First-principles data

Task: estimate the vdW-DF-C09 result for Al3NPAs (space group Imm2, no. 44) (+1% axial strain along [010] at fixed cross-section).
Answer: energy relative to the unstrained cell 0.973 meV/atom and uniaxial stress, positive in tension 1.758 GPa

Task: estimate the r²SCAN result for MgPt2Zn3 (space group Cmmm).
Answer: volume 16.1 Å³ per atom

Task: estimate the SCAN+rVV10 result for V5Sn intermetallic (space group Cmmm, no. 65).
Answer: density of states within about 0.2 eV of the Fermi level 0.865 states/eV per atom

Q: What does r²SCAN give for Mg2Zn3O5 (space group R3m)?
A: The calculated band gap is 1.78 eV.
Experiment gives Zn0.6Mg0.4O (alloy, wurtzite, P63mc) an optical gap of 4.35 eV (film, 298 K, approximate, excitonic absorption edge, barrier layers, optical transmittance).

Task: estimate the rVV10 result for Ga2Se2S (space group Cm, no. 8).
Answer: calculated smallest direct gap 0.567 eV

Task: estimate the PET-OMat-S (machine-learned potential) result for Al2PAs (space group R-3m) (remark: without LO-TO splitting).
Answer: top optical phonon 406 cm⁻¹

Task: estimate the revM06 result for GaAlAsBi (space group P3m1, no. 156).
Answer: calculated band gap 1.14 eV

Q: What does r²SCAN give for GeAs2 (space group Pa-3, no. 205)?
A: The density of states within about 0.4 eV of the Fermi level is 0.340 states/eV per atom, the shear modulus (Hill average) is 37.22 GPa, the Young's modulus (Hill average) is 94.39 GPa, the elastic constant C11 is 105.8 GPa, the elastic constant C12 is 48.75 GPa and the elastic constant C44 is 44.47 GPa.

Task: estimate the rVV10 result for zirconium titanium tin sulfide (ZrTiSnS6) (space group P3m1, no. 156) (+2% axial strain along [11-20] at fixed cross-section).
Answer: calculated band gap 0.38 eV

Q: What does MACE-MPA-0 (machine-learned potential) give for barium zinc oxide (Ba3ZnO4) (space group Cmmm, no. 65)?
A: The highest zone-centre vibration of the computed cell is 430.7 cm⁻¹.

Q: What does r²SCAN give for Hf3NbC2Si2 (space group P3m1, no. 156)?
A: The energy of formation is -0.80 eV per atom.

Q: What does PBEsol give for lanthanum aluminum platinum germanide (La4AlPt3Ge4) (space group C2, no. 5)?
A: The density of states within about 0.4 eV of the Fermi level is 0.674 states/eV per atom, the highest zone-centre vibration of the computed cell is 356.5 cm⁻¹ and the energy of mixing from LaAlGe and LaPtGe in the I41md structure is 14.10 meV/atom.

Task: estimate the PBEsol result for ordered Sn0.2Si0.4Ge0.4 (space group Cm, no. 8) (at 1 GPa).
Answer: lowest optical phonon at the zone centre (negative if imaginary) 51.05 cm⁻¹

Q: What does MACE-MPA-0 (machine-learned potential) give for fluorite-type NiSi2 ([110] axis strained uniaxially by +1%)?
A: The energy relative to the unstrained cell is 0.580 meV/atom and the uniaxial stress, positive in tension is 1.380 GPa.

Task: estimate the PET-OMat-S (machine-learned potential) result for gold aluminum sulfide (AuAlS2) (space group I4/mcm, no. 140) (remark: without LO-TO splitting).
Answer: top optical phonon 467 cm⁻¹

Q: What does r2SCAN+rVV10 give for AlBAsSb (space group R3m) (at 8 GPa)?
A: The calculated band gap is 0.00 eV.

Task: estimate the r²SCAN result for BaZnSn intermetallic (space group Cmcm, no. 63).
Answer: lattice constant a 4.689 Å, lattice constant b 8.130 Å, lattice constant c 9.982 Å, density 5.611 g/cm³, mean distance to the nearest neighbour 3.031 Å and mean distance from Zn to its 3 nearest neighbours 2.708 Å

Task: estimate the PET-OMat-S+D3(BJ) (machine-learned potential) result for InGaSSe2 (space group R3m).
Answer: shear modulus (Hill average) 17.75 GPa, Young's modulus (Hill average) 44.92 GPa, elastic constant C11 91.38 GPa, elastic constant C12 31.80 GPa, elastic constant C13 13.23 GPa and elastic constant C33 32.45 GPa

Q: What does PBEsol give for K2BrI (space group R-3m)?
A: The volume is 38.6 Å³ per atom.

Q: What does HSE06+D3(BJ) give for Nb3S5Te (space group Cm, no. 8)?
A: The volume is 19.1 Å³ per atom.

Q: What does DD-RSH-CAM give for beta-PbO (space group Pbcm)?
A: The calculated band gap is 3.38 eV.
Experiment gives it a band gap of 2.7 eV (orthorhombic, indirect).

Q: What does LDA give for Ti3WAu2 intermetallic (space group P4/mmm, no. 123)?
A: The density of states within about 0.2 eV of the Fermi level is 1.135 states/eV per atom.

Task: estimate the r²SCAN result for BaCu2GeS3Se (space group P1, no. 1) ((100) plane strained biaxially by +2%, remaining dimensions unchanged) (remark: without LO-TO splitting).
Answer: top optical phonon 373 cm⁻¹

Task: estimate the r²SCAN result for CSi3 (space group P3m1) (remark: without LO-TO splitting).
Answer: top optical phonon 765 cm⁻¹

Q: What does PBEsol give for BaHfSb2O8 (space group C2/m, no. 12)?
A: The lowest optical phonon at the zone centre (negative if imaginary) is -39.89 cm⁻¹, the mean electronic relative permittivity is 3.653 and the long-wavelength refractive index (mean over directions) is 1.911.

Q: What does HSE06 give for Cd2HgS2Se (space group P1, no. 1)?
A: The calculated band gap is 1.36 eV.

Q: What does HISS give for SrTiO3 (space group R-3) (-1.5% biaxial strain in the (10-10) plane)?
A: The calculated band gap is 6.14 eV.
In the lab, unstrained SrTiO3 (Pm-3m) shows a band gap of 3.2 eV (298 K).

Task: estimate the PET-MAD-S 1.6 (machine-learned potential) result for Cd3Be3Se5Te (space group P3m1, no. 156).
Answer: energy of formation -0.69 eV per atom

Task: estimate the LDA result for ordered GaP0.875As0.125 (space group P3m1, no. 156) (remark: doubtful: it includes the strain energy of another functional's geometry).
Answer: energy of formation -0.40 eV per atom

Task: estimate the SevenNet-l3i5 (machine-learned potential) result for barium calcium platinum oxide (BaCaPt2O6) (space group Amm2, no. 38).
Answer: bulk modulus 131 GPa

Q: What does vdW-DF3-opt2 give for Pt2Mo-type VNi2 ([001] axis strained uniaxially by +2%)?
A: The volume is 11.2 Å³ per atom.
When unstrained VNi2 (Immm) is measured, the volume is 11.57 Å³/atom (diffraction).

Task: estimate the HSE06 result for Sn5S2Se2Te (space group R3m, no. 160) (-1.2% equibiaxial strain in (10-10)).
Answer: calculated band gap 0.22 eV